Computed values

| crystal | space group | case | experiment | theory | remark | result |
|---|---|---|---|---|---|---|
| ZrTaO4 | P21/c | - | - | HSE06 | - | calculated least direct gap 1.49 eV; calculated band gap with spin-orbit coupling 1.35 eV; density 7.62 g/cm³; energy above competing phases 53 meV/atom |
| Mg3VO4 | P2/c | - | - | r²SCAN+U | - | energy of a vacancy of O in a face 6.18 eV |
| Si2(CN2)N2(110) surface | Aea2 | - | - | r²SCAN | perhaps lowered by a distortion | surface energy 1.47 J/m2 |
| t-hafnium(IV) oxide | - | - | HfO2 (phase not stated): smallest direct gap = 5.9 eV | HSE06 | - | calculated least direct gap 6.45 eV |
| EuYIn(11-23) surface | P63/mmc | - | - | r²SCAN | - | work function 3.03 eV |
| Mn4FeGe3(0001) surface | P-31m | slab: large | - | RPBE | - | adsorption energy of S by RPBE -1.34 eV |
| Hg2O(NO3) | P21/c | - | - | r²SCAN+D4 | - | net moment 0.00 μB/atom |
| TaW | Cmmm | - | - | r²SCAN | - | volume 16.8 Å³/atom |
| Zr5MoN6 | C2/m | - | - | r²SCAN | - | volume 11.7 Å³/atom |
| InSi2Sb | I-42d | - | - | r²SCAN+rVV10 | - | density 4.48 g/cm³; energy above competing phases 316 meV/atom; cohesive energy 3.55 eV/atom |
| AcMg4Ga2 | Cmmm | - | - | r²SCAN | - | density 4.62 g/cm³; energy above competing phases 6 meV/atom; cohesive energy 2.64 eV/atom; states at Fermi level 0.41 per eV per atom |
| Pd5AuIn3 | P63/mcm | - | - | LDA | - | energy of formation -0.49 eV/atom |
| Ga4Sb3As | I-42m | (211) surface | - | r²SCAN | - | surface energy 0.65 J/m2 |
| Hf4FeSn2 | I4/mcm | - | - | r²SCAN | - | net moment 0.00 μB/atom |
| MgZn2S3 | Cmc21 | ion: Mn2+, site: Zn | - | a hybrid's calculation of manganese's light (HSE06 ΔSCF on r²SCAN+U's structure, scaled to measurement) | - | energy of Mn²⁺'s emission 2.15 eV |
| Zn2Sn3O8 | C2/m | - | - | r²SCAN | - | energy of formation -1.71 eV/atom |
| Cu2MgGeSe4 | I-42m | - | - | HSE06 | - | calculated band gap 1.22 eV |
| Pd2Bi3Te | P-3m1 | - | - | r²SCAN+rVV10 | - | net moment 0.00 μB/atom |
| Zn4Si2O7(OH)2·H2O | Imm2 | - | - | r²SCAN | - | binding energy of a hydrogen-like donor 237.0 meV; orbital radius of a hydrogen-like donor 5.6 Å; static permittivity that screens a point charge 5.8 |
| Zr2CdTl | Cmmm | - | - | r²SCAN | - | bulk modulus 99 GPa |
| AuSbSO2F6 | P21/c | - | - | r²SCAN | - | bulk modulus 9 GPa |
| Zr5Al3N(21-32) surface | P63/mcm | - | - | PBEsol | - | work function 3.59 eV |
| Zr5Tl2C3 | R-3m | - | - | r²SCAN | - | net moment 0.00 μB/atom |
| Li2PtSb(110) surface | F-43m | - | - | r²SCAN+rVV10 | - | work function 4.14 eV |
| CaFeP2O7 | P-1 | - | - | r²SCAN+U | - | bulk modulus 82 GPa |
| PdGa3(NO2)4(NO3)16(10-1) surface | C2 | - | - | r²SCAN+rVV10 | perhaps lowered by a distortion | surface energy 0.22 J/m2 |
| Rh4AlGe3(2-1-13) surface | R3 | - | - | r²SCAN | - | surface energy 1.45 J/m2 |
| RhB26N27 | Cm | - | - | r²SCAN+rVV10 | - | volume 8.8 Å³/atom |
| MgHg4Se5 | I-4m2 | H at an interstitial site | - | r²SCAN+rVV10, against HSE06's band edges | - | formation energy of interstitial H⁺ at the valence-band top 0.56 eV |
| CuAsTe | Pnma | (010) surface | - | r²SCAN | - | surface energy 0.39 J/m2 |
| Hf9W4B | P63/mmc | - | - | r²SCAN | - | energy of formation -0.17 eV/atom |
| Al2SiTe | C2/m | - | - | r²SCAN | - | density 3.28 g/cm³; energy above competing phases 36 meV/atom; cohesive energy 3.73 eV/atom |